{"formula": "MoF5", "sg": "C2/m", "observed": "volume 14.65 Å³/atom (diffraction)", "xc": "HSE06+D3", "remark": "D3 may have made this false", "volume per atom [Å³ per atom]": 14.5}
{"formula": "trigonal CsTa3O6(SeO3)2", "sg": "P-3m1, no. 164", "observed": "volume 15.47 Å³/atom (293 K, diffraction)", "xc": "DFT-HSE06", "volume per atom [Å³ per atom]": 16.1}
{"formula": "H-phase Ti2AlC", "xc": "PBE+D3", "remark": "without LO-TO splitting", "top zone-centre optical mode [cm^-1]": 664}
{"formula": "orthorhombic I", "sg": "Cmce", "observed": "refractive index 3.34 (at 1800 nm)", "xc": "RPBE", "remark": "it relaxed far from the starting structure; of the electrons alone, at long wavelengths", "index of refraction": 2.37, "Δn": 1.75}
{"formula": "tetragonal KN3", "observed": "a = 6.073, c = 7.144 Å (tetragonal, single crystal, 298 K, single-crystal X-ray diffraction)", "xc": "revPBE", "a-axis length [Å]": 6.382, "length of lattice vector c [Å]": 7.532}
{"formula": "chalcopyrite CuFeS2", "observed": "longitudinal speed of sound 4.72 km/s (tetragonal chalcopyrite, ceramic, 300 K, ultrasonic 5 MHz transducer), transverse speed of sound 2.536 km/s (tetragonal chalcopyrite, ceramic, 300 K, ultrasonic 5 MHz transducer), Debye temperature 319 K (tetragonal chalcopyrite, ceramic, 300 K, from elastic constants, derived from ultrasonic sound velocities)", "xc": "vdW-DF2", "longitudinal sound velocity [km/s]": 4.94, "transverse sound velocity vt [km/s]": 2.47, "θ_Debye [K]": 304}
{"formula": "rock-salt AgBr", "observed": "shear modulus 8.7 GPa (treated as isotropic solid), Young's modulus 25.3 GPa, Poisson's ratio 0.397 (NaCl type, polycrystal, Voigt average from single-crystal elastic constants), C11 56.3 GPa (cubic, single crystal, 298 K), C12 32.8 GPa (rock salt, single crystal)", "xc": "PBE+D3", "modulus of elasticity in shear (isotropic) [GPa]": 10.2, "isotropic Young's modulus [GPa]": 28.6, "polycrystalline Poisson's ratio ν": 0.399, "stiffness matrix element C11 [GPa]": 73.2, "stiffness matrix element C12 [GPa]": 34.1, "stiffness matrix element C13 [GPa]": 34.1}
{"formula": "skutterudite RhAs3", "observed": "bulk modulus 130 GPa (skutterudite)", "xc": "revPBE+D3", "B0 [GPa]": 133}
{"formula": "triclinic CuWO4", "sg": "P-1, no. 2", "observed": "bulk modulus 139 GPa", "xc": "vdW-DF3-opt2, Reuss's bound, as under hydrostatic pressure", "B0 [GPa]": 82}
{"formula": "demicheleite-(Br) (BiSBr)", "observed": "BiSBr (Pnma): smallest direct gap 2.03 eV (film, photothermal deflection spectroscopy)", "xc": "revPBE", "remark": "it relaxed far from the starting structure", "calculated smallest direct band-gap energy Eg,dir [eV]": 2.06}
{"formula": "L21 Cu2MnAl", "observed": "ordered moment 4 μB (Heusler, for Mn)", "xc": "optB88-vdW", "local spin moment on Mn [Bohr magnetons]": 3.34}
{"formula": "chalcopyrite CuAlS2", "case": "structure relaxed at the r²SCAN level", "observed": "bulk modulus 94 GPa (chalcopyrite)", "xc": "RPA", "B0 [GPa]": 82}
{"formula": "rhombohedral YFe3", "sg": "R-3m, no. 166", "observed": "net moment 1.33 μB/atom (at 2 K, by SQUID magnetometry, on a polycrystal)", "xc": "optB86b-vdW", "magnetic moment [μ_B/atom]": 1.29}
{"formula": "monoclinic Bi2CdS4", "sg": "C2/m, no. 12", "xc": "PBE0", "volume per atom [Å³ per atom]": 25.6}
{"formula": "rock-salt LaTe", "xc": "rev-vdW-DF2", "stiffness matrix element C33 [GPa]": 154, "stiffness matrix element C44 [GPa]": 7.8, "stiffness matrix element C66 [GPa]": 7.8}
{"formula": "spinel MnCr2S4", "sg": "Fd-3m", "xc": "vdW-DF2", "formation energy per atom [eV/atom]": -0.88}
{"formula": "cubic ScRh3", "sg": "Pm-3m, no. 221", "observed": "a = 3.898 Å (ordered Cu3Au type)", "xc": "PBE+D3", "a-axis length [Å]": 3.880}
{"formula": "rhodochrosite (MnCO3)", "sg": "R-3c", "observed": "ordered moment 5 μB (calcite, for Mn)", "xc": "revTPSS", "local spin moment on Mn [Bohr magnetons]": 4.20}
{"formula": "tetragonal YB4", "sg": "P4/mbm, no. 127", "observed": "volume 10.16 Å³/atom (diffraction)", "xc": "PET-OMat (a learned potential that was trained on PBE), at its own relaxed structure and not DFT's", "volume per atom [Å³ per atom]": 10.1}
{"formula": "antiferroelectric orthorhombic PbHfO3", "xc": "DFT-r2SCAN", "cohesion energy [eV/atom]": 6.31}
{"formula": "monoclinic CuF2", "observed": "volume 11.45 Å³/atom (diffraction)", "xc": "B3LYP", "volume per atom [Å³ per atom]": 12.2}
{"formula": "orthorhombic Ni3B", "sg": "Pnma, no. 62", "observed": "volume 9.48 Å³/atom (293 K, diffraction)", "xc": "r2SCAN-L", "volume per atom [Å³ per atom]": 9.4}
{"formula": "rhombohedral Cs4PbBr6", "xc": "DFT-PBEsol", "remark": "the highest polar mode's", "frequency of the q = 0 transverse optical mode [cm^-1]": 106}
{"formula": "HgCr2S4", "sg": "Fd-3m", "observed": "optical gap 1.4 eV (spinel, 298 K)", "xc": "LAK", "calculated smallest direct band-gap energy Eg,dir [eV]": 0.86}